DFT results

| crystal | symmetry | case | functional | remark | result | experiment |
|---|---|---|---|---|---|---|
| In5AlAs3P3 | P3m1 | - | WC | doubtful: it includes the strain energy of another functional's geometry | energy of formation -0.2 eV/atom | - |
| Na2GeBr2Cl2 | Cmmm | +3% uniaxial strain along [010], other dimensions held | rev-vdW-DF2 | - | energy relative to the unstrained cell 2.570 meV/atom; uniaxial stress, positive in tension 0.976 GPa | - |
| ordered CdSe0.6Te0.4 | Immm, No. 71 | - | HSE06 | - | computed band gap 0.0 eV | CdSe0.6Te0.4 (hexagonal, P63mc): band gap = 1.55 eV (film, optical absorption) |
| ZrSnO4 | Cmmm, No. 65 | at 8 GPa | GW (G0W0@PBE) | - | computed smallest direct gap 4.096 eV | - |
| Cu2CdSiSSe3 | Cm | +1.6% uniaxial strain along [100] | HSE06 | - | lowest optical phonon at the zone centre (negative if imaginary) 50.99 cm⁻¹ | - |
| MgPtPdSn | F-43m, No. 216 | - | SevenNet-l3i5 (machine-learned potential) | - | energy of formation -0.7 eV/atom | - |
| HfTa3CN3 | Pm-3m | - | LDA | - | computed band gap 0.0 eV | - |
| Mg6AuAg | I4/mmm, No. 139 | - | PET-OMat-S (machine-learned potential) | - | bulk modulus 46 GPa | - |
| Hf2CS | R3m, No. 160 | - | PET-OMat-S (machine-learned potential) | - | lowest optical phonon at the zone centre (negative if imaginary) 136.5 cm⁻¹ | - |
| InGa2BP4 | R3m, No. 160 | +1% biaxial strain in the (0001) plane | evGW0@r²SCAN | - | computed smallest direct gap 0.920 eV | - |
| InGaAlAs3 | C222_1, No. 20 | - | optB88-vdW | doubtful: it includes the strain energy of another functional's geometry | energy of formation -0.4 eV/atom | - |
| PdAgC2 | R-3m | - | MACE-MPA-0 (machine-learned potential) | doubtful: it relaxed to a cell whose proportions differ from the given one's by over 8% | energy of formation 1.6 eV/atom | - |
| CoAg3C6N6 | P-31m, No. 162 | - | r2SCAN | doubtful: two programs disagree under PBEsol | lattice constant a 6.658 Å; lattice constant c 7.410 Å | a = 7.031, c = 7.117 Å (300 K, neutron powder diffraction) |
| SrMn2F6 | P-31m | - | r2SCAN | without LO-TO splitting | top optical phonon 422 cm-1 | - |
| Ni3In | Pm-3m | - | PBEsol+SOC | - | density of states within about 0.4 eV of the Fermi level 1.165 states/eV per atom; largest spin moment on one atom 0.250 μB; largest orbital moment on one atom, in size 0.020 μB | - |
| Hg3Cu | I4/mmm, No. 139 | - | PBEsol | - | lowest optical phonon at the zone centre (negative if imaginary) 30.48 cm⁻¹ | - |